VReFe4 (F-43m), +2% biaxial strain in the (001) plane, other dimensions held by MACE-MPA-0 (machine-learned potential) -> E(ε) − E(0) 14.27 meV per atom, mean in-plane normal stress in the tension-positive convention 8.968 GPa
ordered BaZn$_{0.5}$Cd$_{0.5}$ (Imm2, No. 44) by HSE06 -> ⟨v$_F$⟩ 4.286 10⁵ m/s
dibismuth triselenide (P31c, No. 159) by PBEsol -> volume per atom 28.6 Å3/atom [experimental value: Bi2Se3 (R-3m): volume 28.38 Å³/atom (diffraction)]
MnHg$_3$Se$_4$ (P$\bar{4}$3m, No. 215), +1% (111) biaxial strain, out-of-plane dimension fixed by AM05+SOC -> magnetic moment per atom 0.62 μB/atom
Tl$_2$LiAlH$_6$ (Fm$\bar{3}$m, No. 225) by PBEsol -> formation energy 0.02 eV atom⁻¹
Ti3Si5C8 (P3m1) by MACE-MPA-0 (machine-learned potential) -> lowest zone-centre optic mode frequency (negative when imaginary) 68.14 cm^-1
In$_4$PbGe$_3$Te$_4$ (Pm, No. 6), +1.5% (001) biaxial strain by HSE03 -> calculated E$_g$ 0.00 eV
RuIrCo (P3m1, No. 156), under 12 GPa pressure by PBEsol -> magnetic moment per atom 0.45 μB/atom
Na2AgAuTe2 (Amm2) by PET-OMat-S (machine-learned potential) -> frequency of the highest optical mode at Γ in the computed cell 155.2 cm^-1, energy relative to the P$\bar{6}$m2 ordering 2.703 meV per atom
Ag$_3$Sn$_2$ (C2/m, No. 12) by MACE-MPA-0 (machine-learned potential) (remark: doubtful) -> formation energy 0.07 eV atom⁻¹
Au1 Fe2 Mo1 N1 (P4/mmm) by LAK (remark: doubtful) -> formation energy 0.03 eV atom⁻¹
Cd$_4$Mg$_3$S$_6$Se (R3m, No. 160) by PET-MAD-S 1.6 (machine-learned potential) -> formation energy -1.16 eV atom⁻¹